Simulation summary

| Formula | Space group | System | Method | Theoretical Eg [eV] | measured |
|---|---|---|---|---|---|
| Sr₂InTaN₄ | C2/m | - | PBE0@PBE | 2.15 | - |
| scandium dodecaboride (ScB₁₂) | Fm3̄m | -2.25% biaxial strain in the (110) plane | LAK | 0.00 | unstrained ScB12 (phase not stated): band gap 0 eV (a metal, no gap) |
| gallium phosphate (GaPO₄) | I4̄ | on the lattice of AlPO4 | DFT-HSE06 | 6.51 | unstrained GaPO4 (P3121): band gap 7.1 eV |
| CuAu-ordered GaAs₀.₅P₀.₅ | P4̄m2 | - | GW (G0W0@PBE) | 1.29 | GaAs0.5P0.5 (alloy, F-43m): band gap 2.0 eV (300 K) |
| ordered Mg₀.₅Cd₀.₅Cl₂ | - | two-dimensional structure, +2% uniaxial strain in its plane, at right angles to a shortest lattice vector | DFT-HSE06 | 5.75 | - |
| rutile ruthenium dioxide | - | - | r2SCAN+rVV10 | 0.00 | band gap 0 eV (a metal, no gap) |
| HfRuV₂S₈ | P2/m | - | DFT-r2SCAN | 0.00 | - |
| antifluorite beryllium carbide | - | - | DFT-PBE | 1.16 | - |
| TiSiO4 | C2 | +1.5% uniaxial strain along [001] | DFT-r2SCAN | 4.11 | - |
| ordered Cd₀.₂₅Mg₀.₇₅S₀.₇₅Te₀.₂₅ | P3m1 | -1% biaxial strain in the (0001) plane | HSE06@PBE | 1.67 | - |
| rutile-type chromium dioxide | - | started as rutile | HSEsol | 0.00 | - |
| Ti₃MoSi₃Ge | Pm | +1.5% biaxial strain in the (001) plane | DFT-PBEsol | 0.00 | - |
| ordered Hf₀.₅Ti₀.₅B₂ | P6/mmm | +3.6% uniaxial strain along [0001] | DFT-PBEsol | 0.00 | - |
| famatinite Cu₃SbS₄ | I4̄2m | +1.5% biaxial strain in the (001) plane, other dimensions held | DFT (LDA) | 0.00 | unstrained Cu3SbS4 (famatinite, I-42m): band gap 0.74 eV (298 K) |
| CaTi₂SnO₆ | P4/mmm | - | DFT-HSE06 | 2.59 | - |
| NbWSe4 | P-6m2 | - | WC | 0.00 | - |
| ordered Cd₀.₅Zn₀.₅In₂O₄ | F4̄3m | +1.5% uniaxial strain along [001] | HSE06@PBE | 2.54 | - |
| Ca₂SnPBr₃ | P4/mmm | - | PBEsol+D3(BJ) | 0.00 | - |
| LiIn₃Ga₃Bi | P4mm | - | DFT-PBEsol | 0.00 | - |
| LaIr₃Si₂ | P6/mmm | -3% biaxial strain in the (0001) plane, other dimensions held | DFT-PBE | 0.00 | - |
| Fe5Pt3Ni2 | P4/mmm | -4.5% biaxial strain in the (100) plane | DFT-PBEsol | 0.00 | - |
| ordered Ge₀.₅Si₀.₅O₂ | F4̄3m | on the lattice of ZrSiO4 | DFT-HSE06 | 3.27 | - |
| SiSn | F-43m | - | B3LYP | 1.68 | - |
| ordered PbHf₀.₅Zr₀.₅O₃ | R3m | - | HSE06@PBE | 4.41 | - |
| palladium diantimonide (PdSb₂) | C2/c | - | WC | 0.00 | PdSb2 (Pa-3): band gap 0 eV (a metal, no gap) |
| Fe₂Co₃Ni₃ | P4̄m2 | +0.5% biaxial strain in the (001) plane | DFT (LDA) | 0.00 | - |
| InGa2N3 | P3m1 | - | GW (G0W0@PBE) | 0.95 | - |
| spinel HgAl₂S₄ | - | - | PBE0@PBE | 2.96 | - |
| ScCu₂InO₄ | P2/m | - | B3LYP | 3.00 | - |
| Na3BrI2 | P-3m1 | +2% biaxial strain in the (0001) plane | PBE0@PBE | 5.07 | - |
| ordered SrZr₀.₅Ti₀.₅O₃ | Fm3̄m | - | DFT-HSE06 | 3.93 | - |
| MoSSe | P6̄m2 | - | HSE06@PBE | 1.19 | MoSSe (P3m1): optical gap 1.68 eV (film, 1 layer, photoluminescence) |